Calculations on SrCa2Te2I2 (R-3m) with r²SCAN yield a net magnetic moment μ of 0.00 μ_B/atom.
Calculations on C14GeSi13 (Pmm2) with r²SCAN yield a r2SCAN electronic dielectric constant of 6.59.
With HSE06, we obtain for Hf2O6Zr (P-31m) a calculated smallest direct gap of 5.42 eV and a bandgap calculated with spin–orbit coupling (SOC) of 5.12 eV.
With r²SCAN+rVV10, we obtain for La14Bi4O12S15 (C2/m) a net magnetic moment μ of 0.00 μ_B/atom.
Calculations on Ag15Al16GaS8Se24 (P1) (non-spin-polarized) with r²SCANh yield a calculated band gap of 1.91 eV.
Calculations on CuZr (Cmcm) with r²SCAN yield a volumetric mass density of 7.39 g cm⁻³, an energy relative to competing phases of 31 meV/atom, a crystal binding energy relative to isolated atoms of 4.93 eV per atom and an electronic density of states at the Fermi level N(E_F) of 0.89 per eV per atom. In the lab, CuZr (amorphous, metallic glass) shows a density of 7.33 g/cm³.
Calculations on W7Mo4Tc2Pb (P4/nmm) with r²SCAN+rVV10 yield an elongation of the crystal's equilibrium form of 1, an equilibrium morphology flatness of 7.77, a percentage of total facet area from the dominant form in the equilibrium morphology of 81 %, an area-weighted mean surface energy from the Wulff construction of 0.95 J m-2, an energy of formation of a 5 nm nanocrystal of 0.276 eV per atom and an ECS sphericity of 0.50.
Calculations on BiC6Hf8HgZn2 (P2_1/m) with r²SCAN yield a volume of 15.5 Å^3/atom.
Calculations on a (02-21)-oriented surface of GeH6Li2O6 (P-3) with r²SCAN+rVV10 yield a surface energy σ of 0.49 J m-2.
With HSE06, we obtain for O3PdSr (Pnma) a calculated smallest direct gap of 1.28 eV and a bandgap calculated with spin–orbit coupling (SOC) of 1.27 eV.
With r²SCAN+D4, we obtain for PtTe5 (P-3m1) a shear modulus of 21 GPa and a Young's modulus of elasticity of 52 GPa.
With r²SCAN, we obtain for a (11-24)-oriented surface of CsS6TaTi2 (P6_3/mcm) a work function of 4.19 eV.
With r²SCAN, we obtain for C3Ti5V (C2/m) a ΔE_f of -0.70 eV per atom.
Calculations on AlO6Sc3 (R-3) with r²SCAN+rVV10 yield a net magnetic moment μ of 0.00 μ_B/atom.
With r²SCAN+rVV10, we obtain for InSnTe2 (R-3m) a calculated band gap of 0.00 eV.
Calculations on As2CuY (P4/nmm) with r²SCAN+rVV10 yield a volume of 18.5 Å^3/atom. In experiments on As2CuY (P4/nmm), the volume is 18.67 Å³/atom (293 K, diffraction).